Simulation summary

hybrid DFT (HSE06) gives L10 VRh (external pressure of 6 GPa) a calculated band-gap energy of 0.0 eV.
DFT (r2SCAN) predicts that InS (Pnnm, No. 58) (uniaxial [100] strain of +3%) has an average volume per atom of 25 Å³ per atom. When unstrained InS (Pnnm) is measured, the volume is 23.29 Å³/atom (diffraction).
r2SCAN+SOC predicts that Ti₂MoPt (P4/mmm, No. 123) has an average volume per atom of 16 Å³ per atom.
SCAN+rVV10 gives TiTe₃ (P4/mmm, No. 123) ((110) in-plane biaxial strain of +1%) an average volume per atom of 29 Å³ per atom.
DFT (r2SCAN) predicts that Nb₄Ru₄CN₃ (Amm2, No. 38) has a calculated band-gap energy of 0.0 eV.
r2SCAN+D3(BJ) gives C₁₄H₂₀AgF₁₂N₂O₂ (P2/c, No. 13) a mass density of 1.983 g cm⁻³, an average nearest-neighbor distance of 1.205 Å, a unit-cell edge length a of 12.31 Å, a b of 6.579 Å, a c of 14.01 Å and a ∠(a, c) of the conventional cell of 120.5 degrees.
mBEEF gives monoclinic benzene (C6H6) (P21/c) (at 1 GPa) an electron effective mass of 1.42 mₑ.
hybrid DFT (HSE06) predicts that HfPd2Cu (I4/mmm) has a calculated band-gap energy of 0.0 eV.
DFT-PBEsol gives IrCo₅Ni₄ (P3m1, No. 156) (external pressure of 5 GPa) a unit-cell edge length a of 2.504 Å, a c of 19.80 Å, a mass density of 11.15 g cm⁻³, an average nearest-neighbor distance of 2.421 Å, a shortest Co–X distance (X in the first shell) of 2.398 Å and a distance from Co to its farthest first-shell neighbor of 2.551 Å.
EV93 gives Hf₄SnS₅Se₅ (P3m1, No. 156) a harmonic average of the effective mass of holes over crystal directions of 0.301 mₑ.
hybrid DFT (HSE06) predicts that α-B has an average volume per atom of 7 Å³ per atom. Measurements on B (R-3m) find a volume of 7.32 Å³/atom (diffraction).
hybrid DFT (HSE06) predicts that Ag₂BiSbO₄ (C2, No. 5) has an electron effective mass of 0.65 mₑ.
hybrid DFT (HSE06) predicts that SrMg₃PbN₄ (P1, No. 1) (Cm configuration, 36% heteroatomic pairs) (remark: doubtful: a label or description may not fit the structure that was computed) has a calculated band-gap energy of 1.5 eV.
DFT (LDA) predicts that VIn₃O₆ (R3, No. 146) (ferromagnetic) has a spin polarization P close to the Fermi level of 91.97 % and a largest on-site spin moment of 1.613 μ_B.
hybrid DFT (HSE06) predicts that H₄MnSb₃NS₆ (R3, No. 146) (lattice parameters set to H₄MnAs₃NS₆ values) has an average nearest-neighbor distance of 1.947 Å and a mean distance between the antimony site and the 3 closest atoms of 2.446 Å.
PET-MAD-S 1.6+D3(BJ) (machine-learned potential) predicts that La2S2HF (P-6m2) has a formation energy per atom of -2.7 eV per atom.
DFT-PBEsol gives Ga₇P₅Sb₂ (R3m, No. 160) an average volume per atom of 22 Å³ per atom.
hybrid DFT (HSE06) predicts that Y3Ta2N5O2 (I4/mmm) (at 15 GPa) has an average volume per atom of 12 Å³ per atom.
HSE12s predicts that Co₃IrGe₄ (C2/m, No. 12) has a calculated band-gap energy of 0.0 eV.
DFT (r2SCAN) predicts that SrPt2O6 (P-31m) has a calculated band-gap energy of 0.0 eV.
DFT-PBEsol gives PdNi₄Cu₄In₃ (P3m1, No. 156) (external pressure of 3 GPa) an average volume per atom of 13 Å³ per atom.
DFT (r2SCAN) predicts that Ta₃CoAu₂Zn₆ (Cmmm, No. 65) (remark: not the ground state) has a mass density of 12.67 g cm⁻³, an average nearest-neighbor distance of 2.679 Å, a unit-cell edge length a of 4.032 Å, a b of 12.11 Å, a c of 7.451 Å and a mean distance between the cobalt site and the 12 closest atoms of 2.709 Å.
PBEsol+DMFT gives Mn₅CuGe₂ (Amm2, No. 38) a maximum long-time d-shell magnetic moment in the paramagnetic phase of 3.245 μ_B and a maximum instantaneous local moment of a d shell of 3.470 μ_B.
HSEsol predicts that orthorhombic perovskite CaVO₃ has an average volume per atom of 10 Å³ per atom.